Mg4PdCu2 in R-3m
functional: BEEF-vdW
energy of formation: -0.2 eV per atom

NaGaCl3Br in P1
functional: DD-PBE0
calculated smallest direct gap: 7.377 eV

Ru4Co5Ni in P-6m2
functional: r2SCAN
net moment: 1.0 μB per atom

ZrNb2Ti3Ge2Si in Amm2
functional: r2SCAN
lattice constant a: 3.659 Å
lattice constant b: 11.98 Å
lattice constant c: 6.879 Å
density: 6.542 g/cm³
mean distance to the nearest neighbour: 2.616 Å
shortest distance from Ge to its first shell of neighbours: 2.608 Å

V2Se in P4/nmm
functional: TASK
density of states within about 0.2 eV of the Fermi level: 0.677 states/eV per atom

Mg4Sn2STe5 in P3m1
functional: r2SCAN
lattice constant a: 4.238 Å
lattice constant c: 20.88 Å
density: 5.139 g/cm³
mean distance to the nearest neighbour: 2.946 Å

tellurite (TeO2)
functional: MACE-MPA-0+D3(BJ) (machine-learned potential)
volume: 16 Å³ per atom
experiment: volume 15.36 Å³/atom (diffraction)

BaFBr in P4/nmm, at the lattice parameters of BaFCl
functional: PBE0
calculated band gap: 6.6 eV
experiment: unstrained BaFBr (P4/nmm): optical gap 7.6 eV (excitation spectrum threshold)

Ca3LaPd4 in P4/mmm
functional: r2SCAN
lowest optical phonon at the zone centre (negative if imaginary): 41.79 cm⁻¹

C7H8N4Te in P21, -3% biaxial strain parallel to (010), zero out-of-plane strain
functional: mBEEF
remark: doubtful
mean electron mass: 4.88 electron masses

Mg2AlSbN4 in Pmn21, -1.5% uniaxial strain along [001]
functional: PBEsol
volume: 13 Å³ per atom

Sc4BiSe3 in I4/mmm
functional: r2SCAN
density of states within about 0.2 eV of the Fermi level: 0.533 states/eV per atom
shear modulus (Hill average): 43.19 GPa
Young's modulus (Hill average): 109.6 GPa
elastic constant C11: 182.3 GPa
elastic constant C12: 25.82 GPa
elastic constant C13: 26.29 GPa